Within PBEsol, IrNiGeSi in Pmn2$_{1}$, no. 31 is found to have a crystallographic density D$_{x}$ of 10.59 g/cm³, a mean NN distance of 2.382 Å, an a-axis length of 3.507 Å, a unit-cell edge length b of 5.297 Å, a length of lattice vector c of 5.934 Å and a ⟨d⟩ from the Ni site to its 10 NNs of 2.593 Å.
Ge$_{2}$CN$_{4}$ in Aea2, no. 41 was studied in PBEsol, where its crystallographic density D$_{x}$ equals 3.415 g/cm³, its mean NN distance equals 1.568 Å, its a-axis length equals 5.674 Å and its length of lattice vector c equals 5.108 Å.
HgZnSe2 in R3m was studied in PBEsol, where its crystallographic density D$_{x}$ equals 6.881 g/cm³, its mean NN distance equals 2.499 Å, its a-axis length equals 4.154 Å, its length of lattice vector c equals 20.53 Å and its ⟨d⟩ from the Se site to its 4 NNs equals 2.556 Å.
Ta2AlC MAX phase in P63/mmc was studied in r²SCAN, where its crystallographic density D$_{x}$ equals 11.65 g/cm³, its mean NN distance equals 2.345 Å, its a-axis length equals 3.078 Å, its length of lattice vector c equals 13.93 Å and its ⟨d⟩ from the Ta site to its 3 NNs equals 2.179 Å. Measurements on it find a density of 11.82 g/cm³ (theoretical density from lattice parameters) and a = 3.07, c = 13.8 Å (MAX phase).
CoNiAl in F$\bar{4}$3m, no. 216 was studied in PBEsol, where its crystallographic density D$_{x}$ equals 6.018 g/cm³, its mean NN distance equals 2.349 Å, its a-axis length equals 5.424 Å and its ⟨d⟩ from the Ni site to its 8 NNs equals 2.349 Å.
Within PBEsol, Ge4SSe3 in Imma is found to have a crystallographic density D$_{x}$ of 5.590 g/cm³, an a-axis length of 5.507 Å, a unit-cell edge length b of 5.508 Å, a length of lattice vector c of 21.92 Å and a ⟨d⟩ from the Ge site to its 6 NNs of 2.750 Å.
Cs2BiPb3 in R-3m was studied in r²SCAN, where its crystallographic density D$_{x}$ equals 7.794 g/cm³, its mean NN distance equals 3.632 Å, its a-axis length equals 6.852 Å, its length of lattice vector c equals 17.24 Å and its ⟨d⟩ from the Cs site to its 16 NNs equals 4.099 Å.
Within PBE, ScCu$_{2}$AlO$_{4}$ in P$\bar{3}$m1, no. 164 is found to have a crystallographic density D$_{x}$ of 4.669 g/cm³, a mean NN distance of 1.905 Å, an a-axis length of 3.065 Å, a length of lattice vector c of 11.50 Å and a ⟨d⟩ from the Al site to its 6 NNs of 1.995 Å.
MgAuGa in I$\bar{4}$m2, no. 119 was studied in PBEsol, where its crystallographic density D$_{x}$ equals 7.716 g/cm³, its mean NN distance equals 2.622 Å, its a-axis length equals 4.966 Å, its length of lattice vector c equals 5.078 Å and its ⟨d⟩ from the Au site to its 6 NNs equals 2.706 Å.
LiCuO in I4/mmm, no. 139 was studied in PBEsol, where its crystallographic density D$_{x}$ equals 4.316 g/cm³, its mean NN distance equals 1.868 Å, its a-axis length equals 8.348 Å, its length of lattice vector c equals 3.820 Å and its ⟨d⟩ from the Li site to its 4 NNs equals 1.979 Å. Experimentally, it has a = 8.514, c = 3.809 Å (diffraction).
Within r²SCAN, ordered Ta$_{0.5}$Nb$_{0.5}$P in Imm2, no. 44 is found to have a crystallographic density D$_{x}$ of 8.800 g/cm³ and a mean NN distance of 2.532 Å.
CuAgBr$_{2}$ in P$\bar{4}$m2, no. 115 was studied in PBEsol, where its crystallographic density D$_{x}$ equals 5.488 g/cm³, its mean NN distance equals 2.484 Å, its a-axis length equals 4.051 Å, its length of lattice vector c equals 6.107 Å and its ⟨d⟩ from the Br site to its 4 NNs equals 2.541 Å.
Within r²SCAN, Mo$_{6}$RhPt in P4/mmm, no. 123 is found to have a crystallographic density D$_{x}$ of 11.85 g/cm³, a mean NN distance of 2.778 Å, an a-axis length of 3.941 Å, a length of lattice vector c of 7.879 Å and a ⟨d⟩ from the Mo site to its 12 NNs of 2.787 Å.
bismuth tetroxide in P4$_{2}$/mnm, no. 136 (initial structure: rutile) was studied in r²SCAN, where its crystallographic density D$_{x}$ equals 8.657 g/cm³, its mean NN distance equals 2.223 Å, its a-axis length equals 5.111 Å, its length of lattice vector c equals 3.540 Å and its shortest Bi–X distance (X any atom) equals 2.223 Å.
Within PBEsol, AlRhCo$_{2}$ in Pmmm, no. 47 is found to have a crystallographic density D$_{x}$ of 8.688 g/cm³, a mean NN distance of 2.527 Å, an a-axis length of 2.621 Å, a unit-cell edge length b of 3.556 Å, a length of lattice vector c of 5.081 Å and a ⟨d⟩ from the Al site to its 14 NNs of 2.697 Å.
O6Pb2RuSn in P4/mmm was studied in PBEsol, where its crystallographic density D$_{x}$ equals 9.447 g/cm³, its mean NN distance equals 2.150 Å, its a-axis length equals 3.967 Å, its length of lattice vector c equals 8.154 Å and its ⟨d⟩ from the Ru site to its 6 NNs equals 1.988 Å.
Within PBE, LiNa$_{2}$SbI$_{6}$ in P4/m, no. 83 is found to have a crystallographic density D$_{x}$ of 3.894 g/cm³, a mean NN distance of 3.088 Å, an a-axis length of 8.253 Å, a length of lattice vector c of 5.859 Å and a ⟨d⟩ from the Na site to its 4 NNs of 3.533 Å.
Within PBE, zinc-blende gallium(III) antimonide is found to have a crystallographic density D$_{x}$ of 5.322 g/cm³, a mean NN distance of 2.687 Å, an a-axis length of 6.206 Å and a ⟨d⟩ from the Sb site to its 4 NNs of 2.687 Å. In the lab, it shows a density of 5.619 g/cm³ (single crystal, 293 K) and a = 6.094 Å (300 K).
HfSeTe in P6$_{3}$mc, no. 186 was studied in r2SCAN+D3(BJ), where its crystallographic density D$_{x}$ equals 7.609 g/cm³, its mean NN distance equals 2.750 Å, its a-axis length equals 3.768 Å, its length of lattice vector c equals 13.67 Å and its ⟨d⟩ from the Hf site to its 6 NNs equals 2.788 Å.
Within PBEsol, Ru$_{3}$NiSi$_{4}$ in R3, no. 146 is found to have a crystallographic density D$_{x}$ of 7.914 g/cm³, a mean NN distance of 2.382 Å, an a-axis length of 6.505 Å, a length of lattice vector c of 8.145 Å and a ⟨d⟩ from the Ru site to its 13 NNs of 2.657 Å.
Within r²SCAN, ordered Sn$_{2.25}$Ge$_{0.75}$O$_{4}$ in C222, no. 21 is found to have a crystallographic density D$_{x}$ of 6.015 g/cm³, a mean NN distance of 1.981 Å, an a-axis length of 11.93 Å, a unit-cell edge length b of 12.07 Å, a length of lattice vector c of 5.911 Å and a ⟨d⟩ from the Ge site to its 6 NNs of 1.926 Å.
Within PBEsol, NiFe in Pm-3m is found to have a crystallographic density D$_{x}$ of 8.604 g/cm³, a mean NN distance of 2.431 Å, an a-axis length of 2.807 Å and a shortest Ni–X distance (X any atom) of 2.431 Å. Experimentally, NiFe (tetrataenite, P4/mmm) has a density of 8.28 g/cm³.
Within rev-vdW-DF2, ordered SnS$_{0.5}$Se$_{0.25}$Te$_{0.25}$ in Pm, no. 6 is found to have a crystallographic density D$_{x}$ of 5.647 g/cm³, a mean NN distance of 2.743 Å, an a-axis length of 4.564 Å, a unit-cell edge length b of 4.167 Å, a length of lattice vector c of 11.53 Å and a cell angle beta (conventional cell) of 90.22 °.
Within PBE, yttrium mononitride in P6$_{3}$/mmc, no. 194 (P63/mmc before relaxation) is found to have a crystallographic density D$_{x}$ of 4.955 g/cm³, a mean NN distance of 2.324 Å, an a-axis length of 4.026 Å, a length of lattice vector c of 4.915 Å and a shortest Y–X distance (X any atom) of 2.324 Å. Experiment gives YN (phase not stated) a density of 5.9 g/cm³ (theoretical density, cubic).